Calculated properties

Task: estimate the r²SCAN+rVV10 result for Cs2PbGeBr6 in Fm-3m, #225.
Answer: volume per atom 36.7 Å^3/atom

Q: What does r²SCAN+U give for CaAcMo2O8 in I-4?
A: The volume per atom is 14.1 Å^3/atom.

Q: What does r²SCAN+rVV10 give for C16H12ClN3S in P-1, #2?
A: The volume per atom is 10.4 Å^3/atom.

Task: estimate the r²SCAN+U result for Mn2VO4 in Cm, #8.
Answer: volume per atom 11.2 Å^3/atom

Q: What does r2SCAN give for Y2RhAs2 in P63/mmc?
A: The volume per atom is 21.9 Å^3/atom.

Task: estimate the r2SCAN result for La2PdAl in R3m.
Answer: volume per atom 25.4 Å^3/atom

Task: estimate the r2SCAN result for SrCoAuP in P4/nmm, #129.
Answer: volume per atom 19.8 Å^3/atom

Task: estimate the r2SCAN result for CuGa2Al6 in Immm, #71.
Answer: volume per atom 17.6 Å^3/atom

Q: What does r2SCAN give for NdAu3Al7 in R-3c?
A: The volume per atom is 18.2 Å^3/atom.
When it is measured, the volume is 18.07 Å³/atom (diffraction).

Q: What does r²SCAN+rVV10 give for VO(PO4) in C2/m?
A: The volume per atom is 11.5 Å^3/atom.
Experimentally, VO(PO4) (Pnma) has a volume of 11.87 Å³/atom (diffraction).

Task: estimate the r2SCAN result for CsAuTl in P21/c.
Answer: volume per atom 37.6 Å^3/atom

Q: What does r²SCAN+rVV10 give for ordered W0.25Mo0.75SeS in P-6m2, #187?
A: The volume per atom is 19.3 Å^3/atom.